YB (space group R-3m); r2SCAN+rVV10; modulus of elasticity in shear: 31 GPa; Young's modulus: 83 GPa
dolomite-type BaTi(BO3)2; HSE06 hybrid DFT; theoretical E_gap: 4.34 eV
CuRuO4 (space group Cmmm); r2SCAN meta-GGA; modulus of elasticity in shear: 88 GPa; Young's modulus: 230 GPa
AgZnInTe3 (space group I-42d), carriers: electrons; HSE06 hybrid DFT; smallest vertical energy difference, up to 5 eV, between the electron band and the next band near the conduction band edge in HSE06: 0.91 eV
Y4Co3Ga16(1 1 1) surface (space group P4/mmm), spin-paired calculation; r2SCAN meta-GGA; work function φ: 3.77 eV
ScCrBr6 (space group P-31c); r2SCAN+U+rVV10; four-phonon contribution to the total scattering rate of heat-carrying phonons at 300 K (BTE, r2SCAN+U): 8.6 %; MFP above which phonons contribute half of κ_L at 300 K from the Boltzmann transport equation with r²SCAN+U: 24.4 nm
BiCdS2Cl (space group Pnma); HSE06 hybrid DFT; theoretical minimum direct band gap: 2.82 eV
Ce5Si3 (space group P63/mcm); r2SCAN meta-GGA; largest atomic magnetic moment: 1.26 Bohr magnetons; saturation magnetization: 0.42 T; modulus of the electron spin polarization P(E_F): 80 %
Si7C (space group P-43m); HSE06 hybrid DFT (remark: without LO-TO splitting); highest optical phonon frequency at Γ: 622 cm^-1
K4CdAs2 (space group R-3m), bands: hse06, direction: fastest, kelvin: 300, field: 100, length: 50, screening: 0.0088; ensemble Monte Carlo (on r2SCAN's valleys corrected by HSE06, with an input set by hand) (remark: with an input chosen by hand); mean electron velocity over the first 50 nm of travel (E = 100 kV/cm): 3.37 10⁷ cm/s; electron mobility parallel to the electric field (Monte Carlo): 1400 cm²/(V s)
CuAlGeS4 (space group I-4); r2SCAN+D4; theoretical density: 3.50 g/cm^3; E_compound − E_competing phases: -3 meV/atom [measured: CuAlGeS4 (tetragonal): density = 3.4 g/cm³ (calculated from lattice parameters, X-ray)]
Rb2SiS3 (space group C2/m); r2SCAN meta-GGA; atomic volume: 30.0 Å3/atom [measured: volume = 29.48 Å³/atom (296 K, diffraction)]
ScZr2N3 (space group Immm); r2SCAN meta-GGA; E_f: -2.05 eV per atom
BiTe (space group P-3m1); r2SCAN+D4; E_f: -0.23 eV per atom [measured: formation enthalpy = -34 kJ/mol (298 K, EMF of concentration cells)]
Ca3Ge2P4 (space group P21/c); r2SCAN+rVV10; B_0: 60 GPa
Na2Mg3Mo4O16 (space group P1); r2SCAN meta-GGA (remark: or more); effective electron mass m_n* in the direction of largest mass: 50 m_0; highest hole effective mass in any crystal direction: 50 m_0